First-principles data

1. Cd4S3Se (C2/m): DFT (PBE) V/N 22 Å^3/atom
2. HgNSbSi (No. 156): MACE-MPA-0 (machine-learned potential) elastic stiffness c44 3.69 GPa, Poisson's ratio (Hill) 0.415, polycrystalline longitudinal sound velocity 3.384 km/s, transverse acoustic velocity vT in polycrystalline form 1.292 km/s, Debye temperature ΘD from the average sound velocity 155.9 K
3. Se5TaV (No. 6), under an applied pressure of 3 GPa: PET-OMAD-S+D3(BJ) (machine-learned potential) V/N 22 Å^3/atom
4. ZrSi2O6 (C222), +3.6% biaxial strain in the (001) plane: r2SCAN meta-GGA electron band mass 0.68 m0
5. PdNi2 (Immm), -1% biaxial strain in the (010) plane: MEAM (force field) V/N 12 Å^3/atom
6. Nb2O5 (No. 65), uniaxially strained by +2% along [001]: r2SCAN meta-GGA V/N 14 Å^3/atom [experiment: unstrained Nb2O5 (C2/c): volume 11.91 Å³/atom (diffraction)]
7. BiPS3, nanosheet: DFT-LDA calculated band gap 0.5 eV
8. InGaPAs (Pmm2), -1.2% uniaxial strain along [010]: SevenNet-l3i5+D3(BJ) (machine-learned potential) energy relative to the unstrained structure 0.914 meV atom⁻¹, uniaxial stress (tension positive) -1.017 GPa
9. Ga5In2P7 (No. 160), biaxially strained by +1.5% in the (0001) plane, cell otherwise fixed: DFT (PBE) nearest-neighbor distance averaged over all atoms 2.420 Å, shortest Ga–neighbor distance in the first coordination shell 2.386 Å, first-shell Ga bond distance (max.) 2.453 Å
10. B2 AlNi: DFT (PBEsol) bulk modulus B 173 GPa [experiment: bulk modulus 166 GPa]
11. AlN4ScY2 (No. 8): DFT (PBEsol) transverse acoustic velocity vT in polycrystalline form 4.452 km/s, Debye temperature ΘD from the average sound velocity 637.5 K
12. S3SbY, nanosheet: revTPSS valence band maximum below the vacuum level 6.2 eV
13. VTi3Si2Ge2 (Pmmm): DFT (PBEsol) V/N 15 Å^3/atom
14. MgSSeZn (No. 156), (0001)-plane biaxial strain: +1.5%: HSE06@PBE calculated smallest direct gap 2.558 eV
15. SiGe (Pm): Tersoff (force field) V/N 21 Å^3/atom
16. AlGa4P5 (No. 44), (001)-plane biaxial strain: -2.4%: GFN1-xTB (tight binding) energy relative to the unstrained structure 9.062 meV atom⁻¹, average in-plane normal stress (+ tensile, − compressive) -2.801 GPa